Simulation summary

HgMgCd4Se4Te2 (#25), pressurized to 3 GPa by AM05 => calculated electronic band gap 0.39 eV
AgCuAl2Se4 (I-42m) by WC => calculated electronic band gap 0.71 eV
NiIrSi (#129), pressurized to 1.5 GPa by BEEF-vdW => calculated electronic band gap 0.00 eV
Cu4RuNb (#216) by DFT-PBEsol => calculated electronic band gap 0.00 eV
PbSi4O9 (#188) by M05-2X => calculated electronic band gap 7.79 eV
MgZn4O5 (Immm) by hybrid DFT (HSE06) => calculated electronic band gap 3.08 eV [expt.: Mg0.2Zn0.8O (wurtzite, P63mc): band gap = 3.58 eV (film, 300 K, UV-Vis transmittance and reflectance)]
Al5GaP4Sb2 (#8), using the GaAl5P4As2 cell parameters by HSE06@PBE => calculated electronic band gap 1.18 eV
MoCo5Al2 (R-3m) by HISS => calculated electronic band gap 0.00 eV
NbPt3S3Se5 (P3m1), +2.25% uniaxial strain along [0001] by r2SCAN+D3(BJ) => calculated electronic band gap 0.00 eV
SrMoPO2 (P4/mmm), at 12 GPa by DFT-PBEsol => calculated electronic band gap 0.00 eV
InLuCl6 (#5) by HSE06+D3 => calculated electronic band gap 5.15 eV
AgIn2PSe2 (I-4m2) by hybrid DFT (HSE06) => calculated electronic band gap 0.85 eV
Na4TeO5 (#79), (110) biaxial strain, ε = +0.5% by optB88-vdW => calculated electronic band gap 1.90 eV
Si5Ge6C (P3m1), +0.75% uniaxial strain along [0001] by SOGGA11-X (remark: doubtful) => calculated electronic band gap 0.92 eV
Fe9PdCo2 (#123) by DFT-PBEsol => calculated electronic band gap 0.00 eV
LuBiO2 (R-3m), +1.5% uniaxial strain along [0001], other dimensions held by rMS-RPBEl => calculated electronic band gap 0.00 eV